First-principles data

With r2SCAN meta-GGA, we obtain for KPS3 (Immm) a density of 2.081 g/cm³, a mean distance to the nearest neighbour of 2.300 Å, a lattice constant a of 6.912 Å, a lattice constant b of 8.365 Å, a lattice constant c of 9.177 Å and a mean distance from K to its 13 nearest neighbours of 3.622 Å.
With r2SCAN meta-GGA, we obtain for Fr6Se2IBr (P-6m2) a volume of 59.4 Å³/atom.
Calculations on CsNaIn2Si2 (P4mm) with DFT (PBEsol) yield a formation energy of 0.03 eV/atom.
Calculations on HfTi3Sn2C6 (P3m1) with PET-MAD-S 1.6+D3(BJ) (machine-learned potential) yield a formation energy of 0.02 eV/atom.
With MACE-MPA-0 (machine-learned potential), we obtain for MgCdZn2Se2S2 (C2) (-0.75% biaxial strain in the (001) plane) a lowest optical phonon at the zone centre (negative if imaginary) of 62.61 cm⁻¹.
With HSE06+BSE, we obtain for Ba3S2Se (P-3m1) a refractive index at 589 nm with excitons of 2.503.
Calculations on CaCdSi (P4/nmm) with PET-OMAD-S (machine-learned potential) yield an elastic constant C44 of 34.54 GPa, a Poisson's ratio (Hill average) of 0.242, a longitudinal speed of sound in a polycrystal of 4.775 km/s, a transverse speed of sound in a polycrystal of 2.784 km/s and an elastic Debye temperature of 326.2 K.
Calculations on ScTi2RuN (I4/mcm) with MS0 yield a density of states within about 0.2 eV of the Fermi level of 0.898 states/eV per atom.
With HSE06 hybrid DFT, we obtain for MnPtNi2 (C2/m) a theoretical band gap of 0.00 eV.
With DSH, we obtain for CdZn4Te4S (I-4) a theoretical smallest direct gap of 2.327 eV.
With DFT (PBEsol), we obtain for Cd2Mg2S3Se (Pmm2) (remark: doubtful) a hole mass (harmonic mean over directions) of 0.472 m_e.
With DFT (PBEsol), we obtain for Mn4InAl (Cmmm) (remark: without LO-TO splitting) a highest zone-center phonon of 351 cm-1.
Calculations on LaBi2O4Br (P4/mmm) (+1.6% uniaxial strain along [100]) with r2SCAN meta-GGA (remark: without LO-TO splitting) yield a highest zone-center phonon of 507 cm-1.
Calculations on SrPt2ZnGa (I-4m2) with DFT (PBEsol) yield a resistivity from phonons at 300 K (in the basal plane) of 13.96 μΩ cm, a resistivity from phonons at 300 K (along c) of 16.75 μΩ cm, an electron-phonon coupling constant λ of 0.398 and an electrons' mean free path at 300 K of 8.972 nm.
With HSEsol, we obtain for SrCaPt2Ga (Imm2) (-1.5% biaxial strain in the (010) plane) a theoretical band gap of 0.00 eV.
Calculations on Cd4ZnTe5 (R3m) with HSE06 hybrid DFT yield a lattice constant a of 4.579 Å, a lattice constant c of 56.28 Å, a density of 5.622 g/cm³ and a mean distance to the nearest neighbour of 2.786 Å.
With CAM-B3LYP, we obtain for AcAgOS (P4/nmm) (on the lattice of AcAgOSe) a theoretical smallest direct gap of 4.722 eV.
Calculations on CdPo (F-43m) with r²SCANh yield a volume of 37.9 Å³/atom. In experiments on CdPo (F-43m), the volume is 37.01 Å³/atom (diffraction).
Calculations on PdCo8 (I4/mmm) (+2% biaxial strain in the (001) plane) with PBEsol+SOC yield a magnetic moment of 1.52 μB/atom.
With HSE06 hybrid DFT, we obtain for MnZnGa (P4/nmm) (remark: doubtful) a formation energy of 0.02 eV/atom.
With PBEsol0, we obtain for MgHg3S4 (P3m1) (+2.25% shear strain between [1-100] and [0001]) a theoretical band gap of 1.56 eV.
Calculations on BaZrF6 (Cmme) (-1.5% biaxial strain in the (001) plane) with HSE06 hybrid DFT yield a volume of 15.0 Å³/atom. Experimentally, unstrained BaZrF6 (Cmme) has a volume of 15.02 Å³/atom (293 K, diffraction).
With DFT (PBEsol), we obtain for ferroelectric orthorhombic HfO2 (-3% uniaxial strain along [010]) an energy relative to the unstrained cell of 10.07 meV/atom and a uniaxial stress, positive in tension of -9.356 GPa.
Calculations on CdNbPd2 (P4/mmm) with BEEF-vdW yield a density of states within about 0.2 eV of the Fermi level of 0.534 states/eV per atom, a mean Fermi velocity of 4.957 10⁵ m/s, a shear modulus (Hill average) of 53.79 GPa, a Young's modulus (Hill average) of 142.0 GPa, an elastic constant C11 of 230.7 GPa and an elastic constant C12 of 66.64 GPa.
Calculations on Hf3AgGa2 (P4/mmm) with optPBE-vdW yield a density of states within about 0.2 eV of the Fermi level of 0.737 states/eV per atom, a shear modulus (Hill average) of 47.26 GPa, a Young's modulus (Hill average) of 124.2 GPa, an elastic constant C11 of 162.9 GPa, an elastic constant C12 of 85.23 GPa and an elastic constant C13 of 83.63 GPa.
With r2SCAN meta-GGA, we obtain for CaAlLaGa (F-43m) a density of states within about 0.2 eV of the Fermi level of 0.657 states/eV per atom, a mean Fermi velocity of 5.043 10⁵ m/s, a Drude plasma energy (mean over directions) of 4.497 eV and a resistivity times mean free path, ρλ (mean over directions) of 15.38 10⁻¹⁶ Ω m².
Calculations on MgPd5 (Cmmm) (+1.2% biaxial strain in the (001) plane) with DFT (PBEsol) yield a density of states within about 0.2 eV of the Fermi level of 1.052 states/eV per atom, an energy relative to the unstrained cell of 2.038 meV/atom and a mean in-plane stress, positive in tension of 1.693 GPa.
Calculations on Hf2N2Se (P63/mmc) with PET-OMAD-S (machine-learned potential) yield a formation energy of -1.80 eV/atom.
With revTPSS, we obtain for SrPd4Ag (F-43m) a density of states within about 0.2 eV of the Fermi level of 0.651 states/eV per atom.
With DFT (PBEsol), we obtain for LaMo2Sn2C (P4/mmm) a density of states within about 0.2 eV of the Fermi level of 0.651 states/eV per atom, a shear modulus (Hill average) of 78.26 GPa, a Young's modulus (Hill average) of 199.3 GPa, an elastic constant C11 of 308.2 GPa, an elastic constant C12 of 70.55 GPa and an elastic constant C13 of 93.91 GPa.
Calculations on InAl3P3As (Pmm2) (on the lattice of GaAl3P3As) with HSE06 hybrid DFT yield a theoretical band gap of 1.97 eV.
With r2SCAN meta-GGA, we obtain for YScIn2N4 (R3m) a formation energy of -1.01 eV/atom.